Simulation summary

HSE06 gives MnTa$_{2}$Te$_{6}$ (C2/m) a calculated E$_{gap}$ of 0.00 eV.

HSE06 predicts that PbV$_{2}$Cl$_{6}$ (P$\bar{3}$1m) has a calculated E$_{gap}$ of 3.38 eV.

GW (G₀W₀@r2SCAN) gives ZrCuSiAs-type LaMnAsO a calculated E$_{gap}$ of 1.53 eV. Measurements on LaMnAsO (P4/nmm) find a band gap of 1.07 eV (tetragonal, ceramic, DC resistivity).

HSE06 gives CaMgPuN$_{3}$ (P2$_{1}$/m) a calculated E$_{gap}$ of 0.60 eV.

HSE06 predicts that Rb$_{2}$KPu$_{3}$O$_{12}$ (R$\bar{3}$m) has a calculated E$_{gap}$ of 2.49 eV.

HSE06 predicts that MnSc$_{2}$VO$_{6}$ (P1) has a calculated E$_{gap}$ of 2.45 eV.

HSE06 predicts that Cs3Ba2PaS6 (C2/m) has a calculated E$_{gap}$ of 3.37 eV.

HSE06 gives RbMnNpS4 (P21/m) a calculated E$_{gap}$ of 0.52 eV.

r²SCAN gives HfPd$_{3}$ (R$\bar{3}$m) a calculated E$_{gap}$ of 0.00 eV.

HSE06 gives Na$_{3}$ScSi$_{2}$O$_{7}$ (Pnma) a calculated E$_{gap}$ of 5.50 eV.

r²SCAN gives Ti$_{8}$Al$_{4}$CO$_{3}$ (P$\bar{3}$m1) a calculated E$_{gap}$ of 0.00 eV.

HSE06 gives NaSn$_{2}$IBr$_{4}$ (C2/m) a calculated E$_{gap}$ of 2.93 eV.